DFT-PBEsol predicts that intermetallic Sc3Au2Hg (space group #123) (remark: without LO-TO splitting) has an ω_max(Γ) of 235 1/cm.
DFT-PBEsol gives Y2TaNbSn2 (space group P-4m2) (remark: without LO-TO splitting) an ω_max(Γ) of 206 1/cm.
PET-OMAD-S (machine-learned potential) predicts that intermetallic V5Ru3 (space group #123) (remark: without LO-TO splitting) has an ω_max(Γ) of 337 1/cm.
MACE-MPA-0 (machine-learned potential) predicts that intermetallic Zr2CrRh (space group #65) (remark: without LO-TO splitting) has an ω_max(Γ) of 191 1/cm.
PET-OMat-S (machine-learned potential) gives FeCuAs2O6 (space group #146) (remark: without LO-TO splitting) an ω_max(Γ) of 686 1/cm.
MACE-MPA-0 (machine-learned potential) predicts that Ba4Hf3TiO11 (barium hafnium titanium oxide) (space group #99) (remark: without LO-TO splitting) has an ω_max(Γ) of 734 1/cm.
SevenNet-l3i5 (machine-learned potential) gives CeGaO3 (space group R-3c) (remark: without LO-TO splitting) an ω_max(Γ) of 663 1/cm.
HISS predicts that intermetallic TiNb2Pb (space group #131) (remark: without LO-TO splitting) has an ω_max(Γ) of 271 1/cm.
DFT-PBEsol gives Hg2ZnSeTe2 (space group P3m1) (remark: without LO-TO splitting) an ω_max(Γ) of 176 1/cm.
PET-OMat-S (machine-learned potential) gives NiMn2TiO6 (nickel manganese titanium oxide) (space group #146) (remark: without LO-TO splitting) an ω_max(Γ) of 646 1/cm.
optB88-vdW gives tetragonal CsO2 (space group I4/mmm) (+1.2% biaxial strain in the (001) plane) (remark: without LO-TO splitting) an ω_max(Γ) of 1112 1/cm. As measured, unstrained CsO2 (I4/mmm) has a highest zone-centre phonon of 1136 cm⁻¹ (single crystal, Raman).
SevenNet-l3i5 (machine-learned potential) predicts that NaBrF6 (space group #166) (remark: without LO-TO splitting) has an ω_max(Γ) of 538 1/cm.
MACE-MPA-0 (machine-learned potential) predicts that intermetallic Ni8CuAg (space group #83) (remark: without LO-TO splitting) has an ω_max(Γ) of 250 1/cm.
PET-MAD-S 1.6+D3(BJ) (machine-learned potential) gives C2Cl4N3P (space group #63) (at 8 gigapascals) (remark: without LO-TO splitting) an ω_max(Γ) of 1573 1/cm.
PET-OMat-S (machine-learned potential) gives Fe5Co2Ni (space group Cmm2) (remark: without LO-TO splitting) an ω_max(Γ) of 295 1/cm.
DFT-PBEsol gives intermetallic Ta2Co7 (space group #12) (remark: doubtful: it relaxed to a cell whose proportions differ from the given one's by over 8%; without LO-TO splitting) an ω_max(Γ) of 419 1/cm.
SOGGA predicts that SrGaSiH (space group #156) (remark: doubtful: the differences between the cells may be largely numerical noise or rounding; without LO-TO splitting) has an ω_max(Γ) of 1098 1/cm.
MACE-MPA-0 (machine-learned potential) gives LiCdInSe3 (lithium cadmium indium selenide) (space group #8) (remark: without LO-TO splitting) an ω_max(Γ) of 359 1/cm.
DFT-PBEsol predicts that FePd2Rh (space group I-4m2) (remark: without LO-TO splitting) has an ω_max(Γ) of 232 1/cm.
PET-OMat-S (machine-learned potential) gives MgMn2HgSTe3 (space group #6) (remark: not the ground state; without LO-TO splitting) an ω_max(Γ) of 310 1/cm.
DFT-PBEsol predicts that BeCdZnSe3 (beryllium cadmium zinc selenide) (space group #44) (remark: without LO-TO splitting) has an ω_max(Γ) of 492 1/cm.
DFT-PBEsol gives Ag2TcFCl5 (space group #107) (remark: without LO-TO splitting) an ω_max(Γ) of 604 1/cm.
DFT-PBEsol predicts that intermetallic Ni3Bi (space group #139) (remark: without LO-TO splitting) has an ω_max(Γ) of 220 1/cm.
WC gives BaSi2 (space group P4332) (+1.5% biaxial strain in the (001) plane) (remark: without LO-TO splitting) an ω_max(Γ) of 357 1/cm. In the lab, BaSi2 (orthorhombic, Pnma) shows a highest zone-centre phonon of 486 cm⁻¹ (film, Raman microscopy).
PET-MAD-S 1.6 (machine-learned potential) gives LiTaTe2 (lithium tantalum telluride) (space group #194) (remark: without LO-TO splitting) an ω_max(Γ) of 270 1/cm.
DFT-r2SCAN predicts that RbCoO2 (space group P63/mmc) (remark: without LO-TO splitting) has an ω_max(Γ) of 594 1/cm.
r²SCAN+D3(BJ) predicts that C7H4NiO2S7 (space group #15) (at 1 gigapascals) (remark: without LO-TO splitting) has an ω_max(Γ) of 3146 1/cm.
MACE-MPA-0+D3(BJ) (machine-learned potential) predicts that LuScH2ClI3 (space group #156) (remark: without LO-TO splitting) has an ω_max(Γ) of 1168 1/cm.
r²SCAN+D3(BJ) predicts that C14H9I (space group #62) (at 1.5 gigapascals) (remark: without LO-TO splitting) has an ω_max(Γ) of 3213 1/cm.
SevenNet-l3i5 (machine-learned potential) predicts that MgNdNi2P2 (magnesium neodymium nickel phosphide) (space group #164) (remark: without LO-TO splitting) has an ω_max(Γ) of 308 1/cm.
SevenNet-l3i5 (machine-learned potential) predicts that Ca2In3MnS8 (calcium indium manganese sulfide) (space group #166) (remark: without LO-TO splitting) has an ω_max(Γ) of 345 1/cm.
PET-OMat-S (machine-learned potential) gives Cs2PbClI3 (space group #71) (remark: without LO-TO splitting) an ω_max(Γ) of 97 1/cm.